Calculated properties

At the PET-OMAD-S (machine-learned potential) level, Mg2CaTe3 (Cmcm, no. 63) shows an atomic volume of 33.6 Å³ per atom.

According to DFT-r2SCAN, GaHf2N (R3m, no. 160) (at 5 GPa) has an atomic volume of 15.0 Å³ per atom.

At the DFT-r2SCAN level, SnRb2Br6 (I4/m, no. 87) shows a lowest q = 0 optical phonon frequency ν_opt (minus sign if imaginary) of 16.12 cm-1, a direction-averaged optical dielectric constant of 3.211 and a zero-frequency electronic refractive index (directional average) of 1.792.

According to PET-MAD-S 1.6 (machine-learned potential), Al2TiHf (P4/mmm, no. 123) (+1.5% shear strain between [001] and [110]) (remark: without LO-TO splitting) has a top zone-centre optical mode of 318 cm-1.

At the DFT-r2SCAN level, SnNi8Ge (C2/m, no. 12) (on the lattice of Pd8SnGe) (remark: without LO-TO splitting) shows a top zone-centre optical mode of 195 cm-1.

According to DFT-PBEsol, Na3TeO3F3 (R3) has a lowest q = 0 optical phonon frequency ν_opt (minus sign if imaginary) of 123.2 cm-1, a direction-averaged optical dielectric constant of 2.508, a zero-frequency electronic refractive index (directional average) of 1.584 and an optical birefringence (extraordinary minus ordinary) of -0.021.

According to HSE12, Cu2Sb-type AlMnGe (P4/nmm, no. 129) (+1% biaxial strain in the (110) plane) (remark: doubtful) has an atomic volume of 17.1 Å³ per atom. In the lab, unstrained AlMnGe (P4/nmm) shows a volume of 15.15 Å³/atom (diffraction).

According to DFT-r2SCAN, SnPb5Se3Te3 (P3m1, no. 156) has a lowest q = 0 optical phonon frequency ν_opt (minus sign if imaginary) of -39.75 cm-1.

According to DFT-HSE06, NbZr2YO8 (I-4, no. 82) (on the lattice of LaZr2NbO8) has a calculated smallest valence-to-conduction band gap at the same k-point of 5.179 eV.

According to DFT-PBEsol, Ga3Cu2Y (P6/mmm, no. 191) has an intrinsic resistivity at 300 K of 17.8 micro-ohm cm.

At the SevenNet-l3i5 (machine-learned potential) level, Mg2Zn2SnPbO8 (C2/m) shows an atomic volume of 12.3 Å³ per atom.

According to DFT-PBEsol, NiSi (Immm, no. 71) has an atomic volume of 12.2 Å³ per atom. Experiment gives NiSi (Pnma) a volume of 12.09 Å³/atom (diffraction).